First-principles data

OFR2 predicts that manganese copper germanide (Mn2Cu3Ge) (P63/mmc) (remark: not the ground state) has a volume of 13.1 Å³/atom.

r2SCAN predicts that Zr2Nb3Te4 (Cm) has a volume of 23.5 Å³/atom.

CHGNet 0.3.0 (machine-learned potential) gives FeCoF6 (R-3) a volume of 13.1 Å³/atom.

r2SCAN predicts that Sc2CoIn8 (P4/mmm) has a volume of 21.6 Å³/atom.

PBEsol gives Bi2SnTeSe4 (P1) a volume of 32.8 Å³/atom.

r2SCAN gives CdGa4P4S (R3m) (+1.5% biaxial strain parallel to (10-10)) a volume of 21.5 Å³/atom.

PBEsol predicts that Sc2IrAgAl4 (Amm2) (-1.5% biaxial strain in the (010) plane) has a volume of 17.0 Å³/atom.

In experiments on TaS2 (P63/mmc), the volume is 19.18 Å³/atom (diffraction). HSE06+D3(BJ) gives tantalum sulfide (TaS2) (Fmm2) (orthorhombic Fmm2 starting geometry) a volume of 18.4 Å³/atom.

PBEsol predicts that sodium aluminum silver chloride (NaAlAg2Cl6) (R3) (pressure: 6 GPa) has a volume of 19.1 Å³/atom.

PET-OMat-S (machine-learned potential) gives Pt5Ag3 intermetallic (Amm2) (-0.5% biaxial strain parallel to (001)) a volume of 16.2 Å³/atom.

LDA gives sodium hafnium chloride (NaHf2Cl6) (P-31m) a volume of 22.6 Å³/atom.

PBEsol gives Sr2Os4GeP3 (Amm2) (pressure: 6 GPa) a volume of 16.8 Å³/atom.

PBEsol predicts that lutetium bismuth oxide (LuBiO4) (P21/c) (uniaxial strain ∥ [001]: +1%) has a volume of 13.0 Å³/atom.

PBEsol predicts that WCo2Ni intermetallic (P4/mmm) (uniaxial strain ∥ [001]: -1.2%) has a volume of 11.2 Å³/atom.

GFN1-xTB (tight binding) gives Sn3Ge2Si7 (P3m1) (-1% biaxial strain parallel to (11-20)) a volume of 24.4 Å³/atom.

WC gives tantalum niobium vanadium nitride (TaNbVN3) (P3m1) a volume of 10.0 Å³/atom.

Experimentally, unstrained YAlO3 (P63/mmc) has a volume of 12.34 Å³/atom (diffraction). PET-MAD-S 1.6 (machine-learned potential) predicts that YAlO3 (Pnma) (+0.5% biaxial strain in the (001) plane) has a volume of 10.3 Å³/atom.

PBEsol predicts that Pt7Ni3 intermetallic (C2/m) (without spin polarization) has a volume of 13.7 Å³/atom.

MACE-MPA-0 (machine-learned potential) gives In3Ga3PAs5 (R3) a volume of 26.3 Å³/atom.

MACE-MPA-0 (machine-learned potential) gives Fe5Zn intermetallic (Cmmm) a volume of 12.1 Å³/atom.

r2SCAN predicts that zirconium iron germanide (ZrFe2Ge) (Fm-3m) has a volume of 13.3 Å³/atom.

r²SCAN+D3(BJ) predicts that TiNb3S4Se4 (P3m1) has a volume of 21.0 Å³/atom.

HSE06 predicts that Mg2Y3Al intermetallic (P-3m1) has a volume of 25.9 Å³/atom.

PET-OMat-S (machine-learned potential) gives Sr8Sn3GeP8 (P1) a volume of 27.9 Å³/atom.

r2SCAN predicts that MnFe2Al4 intermetallic (R-3m) has a volume of 14.0 Å³/atom.

EAM (force field) gives Al2Co7Ni intermetallic (P3m1) (pressure: 20 GPa) a volume of 10.7 Å³/atom.

r2SCAN gives MgCd2SSe2 (Cm) a volume of 26.7 Å³/atom.

r2SCAN gives Ni7AuIn4 intermetallic (P-6m2) a volume of 14.5 Å³/atom.

PBEsol gives AuTaS3 (Cmcm) (at 8 GPa) a volume of 16.7 Å³/atom.

MACE-MPA-0 (machine-learned potential) predicts that cesium ruthenium iodide (Cs2RuI6) (Fm-3m) has a volume of 44.5 Å³/atom.

rMS-RPBEl gives tantalum molybdenum nitride (Ta3MoN2) (P3m1) (-3% biaxial strain parallel to (0001)) a volume of 12.8 Å³/atom.

PBEsol predicts that niobium vanadium oxide (Nb3VO8) (Pmmm) (remark: doubtful) has a volume of 11.3 Å³/atom.